With DFT (PBE), we obtain for B1 CdO (+0.75% biaxial strain parallel to (111)) (remark: doubtful) a density of electronic states g(E) within roughly 0.2 eV on either side of the Fermi level of 0.040 states/eV per atom.
With DFT (PBEsol), we obtain for tetragonal O₆Sr₂TaY [I4/m, No. 87] (remark: without LO-TO splitting) a highest optical phonon frequency at Γ of 816 1/cm.
With DFT-LDA, we obtain for alpha-cristobalite O₂Si (under 1.5 GPa) a cell volume per atom of 12.6 Å3/atom. As measured, O2Si (P41212) at ambient pressure has a volume of 14.35 Å³/atom (diffraction).
With r2SCAN meta-GGA, we obtain for TaWVRu [F-43m] a density of electronic states g(E) within roughly 0.2 eV on either side of the Fermi level of 0.491 states/eV per atom, a mean carrier speed at the Fermi energy of 3.202 10⁵ m/s, a G_VRH of 109.9 GPa, a Young's modulus E in the Hill approximation of 290.2 GPa, an elastic modulus C11 of 481.4 GPa and an elastic modulus C12 of 163.1 GPa.
Calculations on rhombohedral HNPb₂ [R3̄m, No. 166] with DFT (PBEsol) yield an elastic modulus C13 of 39.83 GPa, an elastic modulus C33 of 80.30 GPa, an elastic modulus C44 of 28.36 GPa, a ν (Hill average) of 0.292, a polycrystalline longitudinal elastic wave velocity vl of 3.001 km s⁻¹ and a vt (polycrystal) of 1.627 km s⁻¹.
Calculations on Ge2STe [R3m] (+1.5% biaxial strain in the (0001) plane, other dimensions held) with rev-vdW-DF2 yield an energy relative to the unstrained structure of 4.098 meV/atom and a ⟨σ∥⟩ (tension positive) of 1.785 GPa.
Calculations on auricupride (AuCu₃) (under 4 GPa) with DFT-LDA yield a density of electronic states g(E) within roughly 0.2 eV on either side of the Fermi level of 0.264 states/eV per atom.
Calculations on NbRuPtAl [P4mm] with DFT (PBEsol) yield a density of electronic states g(E) within roughly 0.2 eV on either side of the Fermi level of 0.715 states/eV per atom, a mean carrier speed at the Fermi energy of 3.926 10⁵ m/s, a G_VRH of 89.53 GPa, a Young's modulus E in the Hill approximation of 237.4 GPa, an elastic modulus C11 of 325.8 GPa and an elastic modulus C12 of 145.4 GPa.
Calculations on cubic B₆La [Pm3̄m, No. 221] (+3% [001] uniaxial strain) with DFT (PBE) yield a density of electronic states g(E) within roughly 0.2 eV on either side of the Fermi level of 0.121 states/eV per atom.
With PET-OMAD-S (machine-learned potential), we obtain for rhombohedral C₃Sb₄ [R3̄m, No. 166] (remark: without LO-TO splitting) a highest optical phonon frequency at Γ of 558 1/cm.
Calculations on B2 MgAu [Pm-3m] (-2.4% uniaxial strain along [001], other dimensions held) with PET-OMat-S (machine-learned potential) yield an energy relative to the unstrained structure of 3.575 meV/atom and a stress along the uniaxial loading direction (positive for tension) of -2.716 GPa.
With WC, we obtain for fcc Ir [Fm3̄m, No. 225] a density of electronic states g(E) within roughly 0.2 eV on either side of the Fermi level of 0.913 states/eV per atom and a mean carrier speed at the Fermi energy of 7.900 10⁵ m/s.
With DFT-LDA, we obtain for trigonal CaSb₂Zn₂ [P3̄m1, No. 164] a density of electronic states g(E) within roughly 0.2 eV on either side of the Fermi level of 0.033 states/eV per atom.
With DFT (PBEsol), we obtain for cubic Cl₃Cs₄F [Pm3̄m, No. 221] a cell volume per atom of 38.4 Å3/atom.
With HSE06@PBE, we obtain for cubic F₆NaP [Fm3̄m, No. 225] a calculated electronic band gap of 9.81 eV.
Calculations on rhombohedral C₂SiTa [R3̄m, No. 166] with DFT (PBE) yield a cell volume per atom of 9.9 Å3/atom.